Calculated properties

Compound & Space group & Case & Method & Remark & Result & observed \\
\hline
ordered Mg$_{0.5}$Zn$_{0.5}$Se & No. 160 & biaxially strained by +2.4% in the (10-10) plane, cell otherwise fixed & PET-MAD-S 1.6+D3(BJ) (machine-learned potential) & - & energy difference ΔE with respect to the unstrained lattice 10.58 meV atom⁻¹; mean biaxial stress (tension positive) 2.808 GPa & - \\
MoCuO$_4$ & No. 65 & - & MACE-MPA-0 (machine-learned potential) & without LO-TO splitting & maximum zone-center phonon frequency (no LO-TO splitting) 611 cm⁻¹ & - \\
MoN & No. 194 & +1.5% shear, axes [0001] and [11-20] & HSE12 & - & density of states within about 0.2 eV of the Fermi energy 0.247 states/eV per atom; energy difference ΔE with respect to the unstrained lattice 1.953 meV atom⁻¹; shearing stress (τ) 4.242 GPa & - \\
LaCmBr$_3$Cl$_3$ & No. 174 & +1.5% uniaxial deformation along [11-20] & r²SCAN50 & - & magnetic moment per atom 0.88 Bohr magnetons per atom & - \\
ordered ZrGe$_{0.5}$Si$_{0.5}$O$_4$ & No. 82 & - & MS2 & doubtful & conduction-band effective mass 1.93 mₑ & - \\
ZnAsP & I212121 & - & DFT (PBEsol) & - & harmonic mean of the directional hole effective masses 0.212 mₑ & - \\
Cs$_3$In$_3$Sb$_2$ & No. 166 & - & DFT (r2SCAN) & - & E$_f$ -0.24 eV per atom & - \\
ScIn3S6 & R32 & R32 order with 50% unlike pairs & hybrid DFT (HSE06) & - & crystallographic density D$_x$ 4.410 g/cm³; average nearest-neighbor distance ⟨d$_{NN}$⟩ 2.555 angstrom; lattice constant a 6.561 angstrom; c-axis length 35.26 angstrom & - \\
SiBi$_4$Te$_7$ & No. 164 & - & DFT (LDA) & - & harmonic mean of the directional hole effective masses 0.128 mₑ & - \\
Au$_3$Ag & No. 139 & - & SevenNet-0 (machine-learned potential) & - & bulk modulus B$_0$ 122 GPa & - \\
PdS & No. 194 & (0001)-plane biaxial strain: -2% & DFT (PBEsol) & without LO-TO splitting & maximum zone-center phonon frequency (no LO-TO splitting) 229 cm⁻¹ & unstrained PdS (tetragonal PdS, P42/m): highest zone-centre phonon 400.1 cm⁻¹ (ceramic, 10 K, Raman scattering) \\
Co$_5$Si & No. 65 & in the ferromagnetic phase & DFT (PBEsol) & - & E$_f$ -0.21 eV per atom & - \\
NbTa$_4$PtAl$_2$ & No. 6 & using the NbMo$_4$PtAl$_2$ cell parameters & hybrid DFT (HSE06) & - & density of states within about 0.2 eV of the Fermi energy 0.339 states/eV per atom & - \\
CsKCu2C4 & P4/mmm & +0.5% biaxial strain in the (001) plane & DFT (PBEsol) & - & theoretical band gap 1.71 eV & - \\
UPO & No. 129 & - & BEEF-vdW & doubtful & density of states within about 0.2 eV of the Fermi energy 1.216 states/eV per atom; spin polarization near the Fermi level 77.39 % & - \\
SiS2-type BeBr$_2$ & - & - & DFT (LDA) & - & harmonic mean of the directional hole effective masses 2.593 mₑ & - \\